{"compound": "tetragonal Fe₃CoPdNi", "space_group": "P4mm", "method": "EAM (force field)", "remark": "doubtful: it relaxed to a cell whose proportions differ from the given one's by over 8%", "incompressibility [GPa]": 164}
{"compound": "trigonal In₄Se₃S", "space_group": "P3m1", "method": "LDA", "incompressibility [GPa]": 30}
{"compound": "monoclinic TiSi₃O₈", "space_group": "P2/m", "method": "PBE", "incompressibility [GPa]": 251}
{"compound": "cubic AsTe", "space_group": "Fm3̄m", "method": "PBE", "incompressibility [GPa]": 64}
{"compound": "Mg2AsBr", "space_group": "R3m", "method": "PBE+D3(BJ)", "incompressibility [GPa]": 30}
{"compound": "hexagonal Zr₂TiN", "space_group": "P6₃/mmc", "method": "MACE-MPA-0 (machine-learned potential)", "incompressibility [GPa]": 108}
{"compound": "tetragonal Ru₂NiSi₆", "space_group": "I4/mmm", "method": "PBEsol", "incompressibility [GPa]": 176}
{"compound": "fluorite-type lutetium dihydride", "method": "PBE", "incompressibility [GPa]": 92}
{"compound": "trigonal magnesium bismuthide", "measured": "bulk modulus = 37 GPa (trigonal CaAl2Si2-type, 300 K, equation of state fit to powder XRD)", "method": "LAK", "incompressibility [GPa]": 34}
{"compound": "CdZnAl4O8", "space_group": "F-43m", "method": "PBE", "incompressibility [GPa]": 180}
{"compound": "orthorhombic W₃Nb₃PtAg", "space_group": "Pmmm", "system": "at the lattice parameters of W₃Mo₃PtAg", "method": "PBEsol", "incompressibility [GPa]": 304}
{"compound": "diamond-cubic germanium", "measured": "bulk modulus = 74.9 GPa (diamond, 0 K)", "method": "LDA", "incompressibility [GPa]": 73}
{"compound": "orthorhombic SiO₂ (silica)", "space_group": "Pna2₁", "measured": "SiO2 (phase not stated): bulk modulus = 38 GPa (silica)", "method": "WC", "incompressibility [GPa]": 22}
{"compound": "cubic FeRhAl₂", "space_group": "Fm3̄m", "method": "PBE", "incompressibility [GPa]": 190}
{"compound": "trigonal InBNP", "space_group": "P3m1", "method": "r2SCAN+D3(BJ)-ATM", "incompressibility [GPa]": 140}
{"compound": "orthorhombic MnSiO₄", "space_group": "Cmmm", "method": "PBE", "remark": "not the ground state", "incompressibility [GPa]": 247}
{"compound": "rhombohedral Al₂AsSb", "space_group": "R3m", "method": "SevenNet-l3i5 (machine-learned potential)", "incompressibility [GPa]": 56}
{"compound": "trigonal Ga₄TeSe₂S", "space_group": "P3m1", "method": "PBE+D3(BJ)", "incompressibility [GPa]": 30}
{"compound": "Hg2STe", "space_group": "P3m1", "method": "r2SCAN", "incompressibility [GPa]": 45}
{"compound": "monoclinic InGaAl₂Sb₄", "space_group": "Cm", "method": "LDA", "incompressibility [GPa]": 54}
{"compound": "triclinic YGaAlN₃", "space_group": "P1", "method": "PET-OMAD-S (machine-learned potential)", "incompressibility [GPa]": 161}
{"compound": "trigonal CaZnSeTe", "space_group": "P3m1", "method": "MACE-MPA-0 (machine-learned potential)", "incompressibility [GPa]": 35}
{"compound": "elpasolite Cs₂LiLaI₆", "method": "MACE-MPA-0+D3(BJ) (machine-learned potential)", "incompressibility [GPa]": 17}
{"compound": "Ti4Al3C6", "space_group": "P63/mmc", "method": "MACE-MPA-0 (machine-learned potential)", "incompressibility [GPa]": 227}